First-principles data

| Compound | Symmetry | Case | Functional | Remark | Theoretical band gap [eV] | experimental value |
|---|---|---|---|---|---|---|
| copper indium ditelluride (CuInTe2) | Pmn21 | ε_biax = +1.5% in the (001) plane | DFT-HSE06 | - | 0.4 | unstrained CuInTe2 (I-42d): band gap = 0.95 eV |
| Y2Co4Si3P | P4mm | spin polarisation off | DFT-PBEsol | - | 0.0 | - |
| HfTiMo2O10 | P-1 | uniaxially strained by +0.8% along [001] | RS-DDH | - | 4.4 | - |
| SmNaO2 | R-3m | fixed SmCuO2 cell | DFT-r2SCAN | - | 0.0 | - |
| Ca3SiO | Pnma | -2.25% uniaxial strain along [100] | vdW-DF2 | - | 0.3 | unstrained Ca3SiO (Pnma): band gap = 0.87 eV (powder, diffuse reflectance) |
| V2TiZr2N5 | R3m | uniaxial [0001] strain of +1.5%, laterally clamped | DFT-r2SCAN | - | 0.0 | - |
| ordered Ge0.5Si0.5O2 | I41md | - | optB88-vdW | - | 3.3 | - |
| Ni6CoSi7 | P4/mmm | ε_biax = -0.5% in the (100) plane | DFT-HSE06 | - | 0.0 | - |
| Y2Hg2In | P4/mbm | -4.5% biaxial strain in the (100) plane | MS-B86bl | - | 0.0 | - |
| SrIr2SiGe | I4mm | - | DFT-HSE06 | - | 0.0 | - |
| ZrNi3Ge2Si2 | Pm | - | r2SCAN+rVV10 | - | 0.0 | - |
| CaSnS2 | P4/mmm | - | DFT (LDA) | - | 0.0 | - |
| LiVPtZn | F-43m | - | LAK | - | 0.4 | - |
| Lu5Se4S | I4/mmm | - | DFT (LDA) | - | 0.0 | - |
| zinc monoselenide (ZnSe) | P63mc | P63mc starting geometry (form 1) | RS-DDH | - | 2.5 | ZnSe (F-43m): band gap = 2.69 eV (bulk, UV-Vis absorption) |
| Hf4CoCu3 | Pmm2 | - | DFT-r2SCAN | - | 0.0 | - |
| antifluorite dilithium selenide | Fm-3m | - | DFT-PBEsol | - | 2.8 | - |
| MgRh4CoGa2 | P4/mmm | - | DFT-HSE06 | - | 0.0 | - |
| AgH2OCl | Pmma | - | DFT-HSE06 | doubtful: it relaxed to a cell whose proportions differ from the given one's by over 8% | 3.1 | - |
| Ru2CoNiAl4 | P4/mmm | P4/mmm order with 100% unlike pairs | DFT-HSE06 | - | 0.0 | - |
| MnTa2Se4 | C2/m | - | BEEF-vdW | - | 0.0 | - |
| ScInPo2 | P-3m1 | - | DFT-HSE06 | - | 0.0 | - |
| AuAg | R-3m | - | BEEF-vdW | - | 0.0 | - |
| scheelite calcium wolframate | - | ε_biax = +3% in the (100) plane | DD-PBE0 | - | 6.4 | - |
| Cs2Rb2KCuSb2 | R-3m | ε_biax = -1% in the (10-10) plane | DFT-PBEsol | - | 0.8 | - |
| Ti5Al2C3 MAX phase | - | - | AM05 | - | 0.0 | - |
| La2MnZnAs2S2 | P-4m2 | - | HSEsol | - | 0.7 | - |
| Pb3SnSeTe3 | R3m | - | DFT-HSE06 | - | 0.7 | - |
| TeAsI | C2/m | - | GW (G₀W₀@PBE) | - | 0.9 | - |
| Pd2InPb3 | Fmm2 | - | optPBE-vdW | - | 0.0 | - |
| MnV2S6 | C2/m | - | HSE06+D3(BJ) | doubtful | 0.0 | - |
| W2MoSiC4 | P3m1 | - | HISS | - | 0.0 | - |